| compound | space group | method | result | experiment |
|---|---|---|---|---|
| Li3Pb | Fm-3m | r2SCAN meta-GGA | bulk modulus 27 GPa | - |
| YPSe | Pnma | r2SCAN meta-GGA | shear modulus 47.5 GPa; Young's modulus 118 GPa; Poisson ratio 0.24; density 5.07 g/cm³; hydrostatic bulk modulus 75.0 GPa; universal anisotropy index 0.39 | - |
| MgZr2Ta | Pmmm | r2SCAN meta-GGA | interband ε2 (0.5 eV) 39; interband ε2 (0.75 eV) 40; interband ε2 (1 eV) 36; interband ε2 (1.25 eV) 33; interband ε2 (1.5 eV) 31; interband ε2 (2 eV) 22 | - |
| orthorhombic perovskite lutetium cobaltite | - | r²SCAN+U | volume 9.9 Å³ per atom | volume = 10.01 Å³/atom (diffraction) |
| Rh2IrPd | R-3m | r2SCAN meta-GGA | shear modulus 135 GPa; Young's modulus 348 GPa; Poisson ratio 0.29; density 14.8 g/cm³; hydrostatic bulk modulus 272 GPa; universal anisotropy index 0.45 | - |
| LaThTaN4 | I4mm | HSE06 hybrid DFT | computed least direct gap 1.13 eV; computed band gap with spin-orbit coupling 0.97 eV; computed least direct gap with spin-orbit coupling 0.98 eV | - |
| Ba4Ag4Si2Te9 | Pbam | r²SCAN+rVV10 | hole mass (along c) 0.31 m_e; hole mass (along b) 0.33 m_e; hole mass (along a) 0.40 m_e | - |
| Zr2AlB2 | Cmmm | r2SCAN meta-GGA | resistivity times mean free path along worst axis 28.0 ×10⁻¹⁶ Ω m² | - |